Calculated properties

DFT-HSE06 gives a 2D slab of Sn2TiZrS8 (+1.5% in-plane biaxial strain) a calculated band-gap energy of 1.07 eV.
PET-MAD-S 1.6 (machine-learned potential) gives NbTaHf2C4 (space group P2/m, #10) a mean atomic volume of 11.7 Å^3/atom.
SevenNet-l3i5 (machine-learned potential) gives Mn2MgTe3 (space group P-3m1, #164) a bulk modulus B of 39 GPa.
DFT-PBE gives TlAg2AsO4 (space group I-42m) a mean atomic volume of 16.6 Å^3/atom.
PW91 gives MoW2O9 (space group Cmmm, #65) (shear strain of +2.25% between the [100] and [010] directions) an E(ε) − E(0) of 6.097 meV per atom and a τ of 6.157 GPa.
HSE06@PBE gives AlB7P8 (space group Pmm2) a calculated band-gap energy of 1.03 eV.
PW91 predicts that IrTe2 (space group C2/m) has a near-Fermi-level density of states (DOS, window half-width ≈ 0.2 eV) of 0.248 states/eV per atom.
DFT-PBE predicts that Al2Ga3InN6 (space group P3m1, #156) (biaxial ε_∥ = -1.2%, (0001) plane) has a direction-averaged hole mass m_h (harmonic mean) of 0.596 m_e, an E(ε) − E(0) of 4.177 meV per atom and an average in-plane stress (tensile positive) of -4.573 GPa.
DFT (LDA) predicts that a sheet of GeBiSbSe4 (remark: doubtful) has a conduction band minimum below the vacuum level of 5.64 eV.
PET-OMat-S (machine-learned potential) predicts that Cd5SeTe4 (space group R3m, #160) has an E_f of -0.48 eV per atom.
DFT-PBE predicts that MoPt2-type Pt2V (space group Immm, #71) has an E_f of -0.56 eV per atom. Experimentally, it has a formation enthalpy of -111.6 kJ/mol (direct synthesis calorimetry at 1473 K).
PET-MAD-S 1.6 (machine-learned potential) gives SnPbSSe (space group R3m, #160) (biaxial ε_∥ = -2%, (0001) plane) an E(ε) − E(0) of 4.306 meV per atom and an average in-plane stress (tensile positive) of -1.188 GPa.
DFT (LDA) gives a 2D slab of TiZrS6 (remark: doubtful) an E_vac − E_VBM of 5.92 eV.
SevenNet-0 (machine-learned potential) predicts that a sheet of YCl3 has an E_f of -2.39 eV per atom.
optB88-vdW predicts that RePtSe4 (space group P2/m, #10) has a mean atomic volume of 21.9 Å^3/atom.
PBE+D3(BJ) gives ScB3N4 (space group Pmm2, #25) a mean atomic volume of 10.6 Å^3/atom.